Calculated properties

At the GW (G0W0@PBE) level, Ca2ZrTiO6 (space group P4/mmm) shows a theoretical minimum direct energy gap of 4.190 eV.
According to B3LYP+D3(BJ)-ATM, the yttrium aluminum oxide YAlO$_3$ (space group Imma, #74) has a theoretical minimum direct energy gap of 6.453 eV.
According to PBE, rutile (TiO$_2$) has a theoretical minimum direct energy gap of 1.822 eV. Experimentally, it has a smallest direct gap of 3.2 eV (rutile).
At the PBE0 level, ordered Zr$_{0.5}$Ti$_{0.5}$S$_2$ (space group P4/nbm, #125) (started as Pban) shows a theoretical minimum direct energy gap of 1.889 eV and a total-energy difference E − E_P4/nbm of 0.000 meV/atom.
At the HSE06@PBE level, wurtzite CdTe (space group P6$_3$mc, #186) (+1.6% biaxial strain in the (0001) plane) shows a theoretical minimum direct energy gap of 1.459 eV. Measurements on CdTe (P63mc) find a band gap of 1.47 eV (film, UV-Vis absorption).
At the PBE level, Sr2HfZrO6 (space group I4/m) (-3% biaxial strain in the (110) plane, other dimensions held) shows a theoretical minimum direct energy gap of 4.055 eV.
According to LDA, In2SeS (space group P-6m2) has a theoretical minimum direct energy gap of 0.460 eV.
At the GW (G0W0@LDA) level, Sr$_2$H$_2$ClBr (space group P4mm, #99) (at 4 GPa) shows a theoretical minimum direct energy gap of 5.598 eV.